Simulation summary

When Rb3Mg2H7 (#139) is calculated with G0W0 from r²SCAN (with r²SCAN's spin-orbit coupling added), the calculated least direct gap by G0W0 with spin-orbit coupling is 6.16 eV and the calculated excess of the least direct gap over the band gap by G0W0 with spin-orbit coupling is 0.32 eV.

When BaCuSbSe3 (#9) is calculated with a calculation of effective masses (r²SCAN on HSE06's structure, without spin-orbit coupling), the hole mass in the lightest direction is 0.23 mₑ, the hole mass in the heaviest direction is 0.67 mₑ, the holes' distance to the next band at their edge is 0.53 eV, the electrons' least distance to the next band, among the states near their edge is 0.17 eV, the holes' least distance to the next band, among the states near their edge is 0.34 eV and the mean mass of the heavier carrier in r2SCAN is 0.39 mₑ.

When Li4SiO4 (#84) is calculated with DFT-r2SCAN, the calculated band gap is 5.50 eV.

When Li4SrP2 (#166) is calculated with DFT-HSE06, the magnetic moment is 0.00 μB/atom.

When Li3Ag2H2 (R-3m) is calculated with r²SCAN, for the best-conducting or the mean polarisation, the photon energy at which transitions between bands give an ε2 of 1 for the best-conducting or the mean polarisation is 0.41 eV and the energy of the lowest plasmon for the best-conducting or the mean polarisation is 3.18 eV.

When Ca2AuPb (P4/mmm) is calculated with DFT-r2SCAN, the phonon-limited resistivity at 300 K along the best direction is 13.61 μΩ cm, the ratio of the highest to the lowest resistivity by direction is 2.49, the phonon-limited resistivity at 77 K by Ziman's formula in r2SCAN is 3.90 μΩ cm, the rise of the phonon-limited resistivity with temperature at 300 K in r2SCAN is 0.34 % per K, the Drude lifetime of the electrons at 300 K in r2SCAN is 8.3 fs and the plasma energy in r2SCAN is 5.88 eV.

When Li3Ir2Pd (#187) is calculated with DFT-r2SCAN, the magnetic moment is 0.00 μB/atom.

When Zr2CS (#166) is calculated with DFT-r2SCAN, the volume is 15.7 Å³/atom. In the lab, Zr2CS (P63/mmc) shows a volume of 15.12 Å³/atom (diffraction).

When HgPb5Bi2 (#139) is calculated with r²SCAN+rVV10, the energy above competing phases is 24 meV/atom and the states at Fermi level is 0.47 per eV per atom.

When NaCu3Se2 (#12) (temperature: 300) is calculated with scattering in proportion to the density of states in r²SCAN with spin-orbit coupling, the Seebeck coefficient without doping at 300 K, with scattering in proportion to the density of states is -191 μV/K.

When TlCl (#63) is calculated with rev-vdW-DF2, the volume is 30.4 Å³/atom. Experiment gives TlCl (Pm-3m) a volume of 29.68 Å³/atom (diffraction).

We ran DFT-r2SCAN on SnSb (#164) (wavelength: 633, thickness: 10) and found that its yellowness b* is 0.00, its chroma C* is 0.00, its share of sunlight that a flat surface absorbs is 17 %, its transmittance of daylight through a film 10 nm thick is 15 %, its width of the hyperbolic range of photon energy is 0.00 eV and its contrast of the reflectance between polarisations at 633 nm is 3 points.

When ZnAsSe3 (#148) is calculated with r²SCAN+rVV10, the volume is 23.7 Å³/atom.

When PuIr2B2C (#139) is calculated with DFT-r2SCAN, the volume is 12.6 Å³/atom.

We ran PBE, from the optical spectrum on ScZr2Ru2Cu (#164) (wavelength: 633, thickness: 10) and found that its plasma energy of the free electrons is 4.25 eV.

We ran DFT-r2SCAN on KScS2 (R-3m) (remark: without LO-TO splitting) and found that its highest zone-center phonon is 336 cm-1.